Computed values

Within r2SCAN meta-GGA, celestite (strontium sulfate) (remark: without LO-TO splitting) is found to have a highest zone-center phonon frequency of 1244 cm⁻¹. As measured, it has a highest zone-centre phonon of 1190 cm⁻¹ (295 K, Raman spectroscopy).
rhombohedral MgIn2Se4 (magnesium indium selenide) in #166 was studied in r2SCAN+rVV10, where its calculated Kane energy of the transition across the least direct gap equals 1.23 eV.
Within r2SCAN meta-GGA, orthorhombic Ti2O3 (titanium(III) oxide) in #60 is found to have a volume of 10.2 Å³ per atom. In experiments on Ti2O3 (R-3c), the volume is 10.44 Å³/atom (diffraction).
Within r2SCAN meta-GGA, tetragonal magnesium zinc oxide (MgZnO2) in #141 is found to have a formation energy of -2.26 eV per atom.
rhombohedral TiGe2N4 in #148 was studied in r2SCAN with independent particles and HSE06's gap, where its electronic permittivity by independent particles equals 5.23, its Abbe number equals 21.3, its spread of the onset of absorption between polarisations equals 0.12 eV and its absorption coefficient at 589 nm equals 0.00 per μm.
tetragonal lutetium nickel phosphide (LuNiP) in #109 was studied in r2SCAN meta-GGA, where its share of sunlight that a flat surface absorbs equals 50 %, its plasmonic quality −ε1/ε2 at 633 nm equals 0.14 and its reflectance at 633 nm equals 52 %.
BaTaO3 in Pm-3m was studied in r2SCAN, from the optical spectrum, where its plasma energy of the free electrons equals 4.84 eV.
Zr5PdBi3 in P63/mcm was studied in r2SCAN meta-GGA, where its volume equals 22.3 Å³ per atom.
Within Boltzmann equation in r2SCAN, orthorhombic KAsO2 (potassium arsenite) in #57 (temperature: 300) is found to have a mean lattice thermal conductivity in r2SCAN at 300 K of 2.54 W/(m K), a lattice thermal conductivity in its worst direction at 300 K by the Boltzmann equation in r2SCAN of 0.83 W/(m K), a ratio of the best direction's lattice thermal conductivity to the worst's at 300 K by the Boltzmann equation in r2SCAN of 6.32, a mean width of the phonons, as a share of their frequency, at 300 K by the Boltzmann equation in r2SCAN of 4.8 % and a share of the lattice thermal conductivity that is tunnelling between modes at 300 K by the Boltzmann equation in r2SCAN of 12 %.
rhombohedral HgGa3 intermetallic in #166 was studied in r2SCAN+rVV10, where its formation energy equals 0.13 eV per atom.
Within r2SCAN, static, by perturbation theory, hexagonal In2AsP3O12 in #173 is found to have a powder-averaged static d of 0.36 pm/V and a largest static d for like polarisations of 0.38 pm/V.
Within r2SCAN, fully quasi-harmonic, 2H-NbLiS2 in #194 is found to have a mean linear thermal expansion at 300 K in the full quasi-harmonic approximation by r2SCAN of 13.4 10⁻⁶/K.
hexagonal NaAs4O6Br in #191 was studied in r2SCAN+rVV10, where its lowest optical vibration at Γ equals -89 cm⁻¹ and its highest vibration at Γ, with the longitudinal shift equals 818 cm⁻¹.
Within phonons alone in PBEsol, at 300 K, tetragonal Nb5Mo2Re intermetallic in #123 is found to have a mean free path of electrons at 300 K of 11.6 nm.
cubic thorium platinum germanide (ThPtGe) in #216 (temperature: 300) was studied in Boltzmann equation in r2SCAN, where its mean lattice thermal conductivity in r2SCAN at 300 K equals 1.46 W/(m K), its lattice thermal conductivity in its worst direction at 300 K by the Boltzmann equation in r2SCAN equals 1.46 W/(m K), its ratio of the best direction's lattice thermal conductivity to the worst's at 300 K by the Boltzmann equation in r2SCAN equals 1.00, its mean width of the phonons, as a share of their frequency, at 300 K by the Boltzmann equation in r2SCAN equals 4.2 % and its share of the lattice thermal conductivity that is tunnelling between modes at 300 K by the Boltzmann equation in r2SCAN equals 7 %.
orthorhombic TaK3Te2Se2 in #42 was studied in r2SCAN+rVV10, where its formation energy equals -1.12 eV per atom.
orthorhombic BaPb intermetallic in #63 was studied in r2SCAN+rVV10, where its width of the hyperbolic range of photon energy equals 0.03 eV, its chroma C* equals 6, its lightness L* equals 74, its redness a* equals -1, its yellowness b* equals -6 and its least plasma energy over polarisations equals 1.07 eV.
tetragonal Bi3O4Cl in #123 was studied in r2SCAN+rVV10, where its net magnetic moment equals 0.00 μB per atom.
Within DFT (PBE), L12 InLa3 in #221 is found to have a calculated band gap of 0.00 eV. When InLa3 (Pm-3m) is measured, the band gap is 0 eV (a metal, no gap).
Within r2SCAN+rVV10, orthorhombic barium copper bromide (BaCuBr3) in #40 is found to have a density of 5.13 g/cm³ and a cohesive energy of 3.77 eV/atom.
Within r2SCAN, from the optical spectrum, rhombohedral Li2Cd2In intermetallic in #166 is found to have a plasma energy of the free electrons of 6.15 eV.
Within r2SCAN+rVV10, monoclinic VO4Cl in #4 is found to have a static dielectric constant of 9.4.
Within at 0 K, r2SCAN, rhombohedral AgNbO3 (silver niobate) in #161 is found to have a largest clamped Pockels coefficient r of 34.42 pm/V, a clamped n³r in the best direction of 493.9 pm/V and a largest clamped n³r over the permittivity along the field of 12.51 pm/V.
Within rev-vdW-DF2, orthorhombic SbF3 (antimony trifluoride) in #40 is found to have a density of 4.57 g/cm³ and an energy above competing phases of -106 meV/atom. Experiment gives SbF3 (Ama2) a density of 4.38 g/cm³ (288 to 298 K).